We ran PET-OMAD-S (machine-learned potential) on Al2C2Nb (No. 166) and found that its lowest zone-centre optic mode frequency (negative when imaginary) is 190.1 cm-1.
We ran r2SCAN+D3(BJ)-ATM on scandium orthoniobate (No. 12) (+1.6% biaxial strain in the (001) plane) and found that its strain energy is 7.666 meV/atom and its mean in-plane normal stress in the tension-positive convention is 5.463 GPa.
We ran r2SCAN+D3(BJ) on Ca2InRh3 (No. 166) and found that its average volume per atom is 19 Å^3/atom.
We ran r2SCAN meta-GGA on Cd2MgS8Zn5 (No. 156) and found that its CBM effective mass is 0.20 m0.
We ran HSE06 hybrid DFT on NaCl-type hafnium(IV) carbide (+1% biaxial strain in the (111) plane) and found that its calculated Eg is 0.0 eV.
We ran HSE06 hybrid DFT on AcCuOTe (No. 129) (+2% biaxial strain in the (001) plane, other dimensions held) and found that its calculated minimum direct energy gap is 2.222 eV.
We ran MACE-MPA-0 (machine-learned potential) on CaCuIrSi2 (No. 119) and found that its lowest zone-centre optic mode frequency (negative when imaginary) is 106.4 cm-1.
We ran MACE-MPA-0 (machine-learned potential) on CaPb2SnTe4 (No. 123) and found that its average volume per atom is 34 Å^3/atom.
When strontiofluorite (strontium difluoride) is calculated with GGA-PBEsol, the average volume per atom is 16 Å^3/atom. Experimentally, it has a volume of 16.26 Å³/atom (diffraction).
When H6IrLa (No. 166) (+2.4% biaxial strain in the (11-20) plane) is calculated with vdW-DF3-opt1, the average volume per atom is 9 Å^3/atom.
When La2O6ScY (No. 1) is calculated with GGA-PBEsol, the average volume per atom is 15 Å^3/atom.
When ordered Hf3Te0.5Se1.5 (No. 38) is calculated with HSE06 hybrid DFT, the calculated Eg is 0.0 eV.
We ran r2SCAN meta-GGA on BaCaFe (No. 11) and found that its electronic DOS in a window of about ±0.2 eV centered on the Fermi energy is 0.703 states/eV per atom, its near-EF spin polarization is -23.42 % and its highest spin magnetic moment among all atomic sites is 2.862 Bohr magnetons.
We ran PBEsol+DMFT on Se6Sn2Ti (No. 148) and found that its largest lasting magnetic moment of any d shell in the paramagnetic regime is 0.107 Bohr magnetons, its largest instantaneous d-shell moment m_inst is 1.433 Bohr magnetons and its ratio of the quasiparticle effective mass to the band mass is 1.058.
We ran PET-MAD-S 1.6 (machine-learned potential) on CdS2SeZn2 (No. 21) (+0.5% biaxial strain in the (001) plane) and found that its strain energy is 0.335 meV/atom and its mean in-plane normal stress in the tension-positive convention is 0.542 GPa.
We ran SevenNet-l3i5 (machine-learned potential) on Al6CoIr2Ti3 (No. 65) (remark: doubtful: it relaxed to a cell whose proportions differ from the given one's by over 8%) and found that its average volume per atom is 15 Å^3/atom.
We ran optB88-vdW+U on Sn2YZn (No. 129) and found that its electronic DOS in a window of about ±0.2 eV centered on the Fermi energy is 0.410 states/eV per atom.
When PtNiSi (P3m1) (+1.2% uniaxial strain along [1-100]) is calculated with HSE06 hybrid DFT, the average volume per atom is 13 Å^3/atom.
When NiRhScSi2 (No. 119) is calculated with SevenNet-l3i5 (machine-learned potential), the elastic constant C44 is 44.30 GPa, the ν_VRH is 0.363, the longitudinal wave velocity of the polycrystalline aggregate is 6.056 km/s, the polycrystalline transverse sound velocity is 2.810 km/s and the ΘD (elastic) is 383.5 K.
When GeSi2Sn3 (No. 44) is calculated with PET-OMat-S+D3(BJ) (machine-learned potential), the K0 is 54 GPa.
We ran GGA-PBEsol on IrRu7 (Fm-3m) (remark: without LO-TO splitting) and found that its ω_max(Γ) is 213 cm-1.
When GaLiPtZr (No. 216) is calculated with LAK, the average volume per atom is 16 Å^3/atom.
We ran GGA-PBEsol on AgCu4Ti (No. 216) and found that its ΔEf is -0.1 eV per atom.
We ran PET-OMat-S (machine-learned potential) on HgMn3SeTe3 (P3m1) (on the lattice of HgZn3SeTe3) and found that its lowest zone-centre optic mode frequency (negative when imaginary) is 12.71 cm-1.